DFT results

copper magnesium oxide (CuMgO2) (P4/mmm)
functional: r2SCAN+rVV10
net magnetic moment μ: 0.00 μB/atom

rock-salt ScN (#225)
functional: r2SCAN meta-GGA
net magnetic moment μ: 0.00 μB/atom

orthorhombic LuTeF (#62)
functional: r2SCAN+rVV10
net magnetic moment μ: 0.00 μB/atom

monoclinic VCrCuO$_7$ (#9)
functional: DFT (PBE)
net magnetic moment μ: 0.00 μB/atom

NaYTe2 (R-3m)
functional: r2SCAN meta-GGA
net magnetic moment μ: 0.00 μB/atom

delta-VN
functional: r2SCAN meta-GGA
net magnetic moment μ: 0.00 μB/atom

Ruddlesden-Popper SnBa$_2$O$_4$ (#139)
functional: HSE06 hybrid DFT
net magnetic moment μ: 0.00 μB/atom

monoclinic KSiB$_3$ (#8)
functional: r2SCAN+rVV10
net magnetic moment μ: 0.00 μB/atom

La3NiO6 (P2/m)
functional: r2SCAN+U
remark: the magnetic order is undecided
net magnetic moment μ: 0.10 μB/atom

cubic Ni$_{20}$B$_6$As$_3$ (#225)
functional: r2SCAN meta-GGA
net magnetic moment μ: 0.00 μB/atom

tetragonal USbSe (#129)
functional: r2SCAN meta-GGA
remark: the magnetic order is undecided
net magnetic moment μ: 0.94 μB/atom
expt.: saturation moment per atom = 0.56 μB (5 K, spontaneous moment from easy-axis magnetisation)

Fe3CrO6 (R-3)
functional: r2SCAN meta-GGA
net magnetic moment μ: 0.20 μB/atom

perovskite FeSrO$_3$
functional: r2SCANh
net magnetic moment μ: 0.80 μB/atom
expt.: saturation moment per atom = 0.7 μB (in a saturating field, 4 K, pulsed-field magnetization along [111])

triclinic Ca(HSO$_4$)$_2$·2H$_2$O (#2)
functional: r2SCAN+rVV10
net magnetic moment μ: 0.00 μB/atom

monoclinic Cd$_2$Ba$_5$Sb$_4$O$_2$ (#12)
functional: DFT (PBE)
net magnetic moment μ: 0.00 μB/atom

monoclinic PdMnK$_2$Cl$_6$ (#14)
functional: r2SCAN+U
net magnetic moment μ: 0.00 μB/atom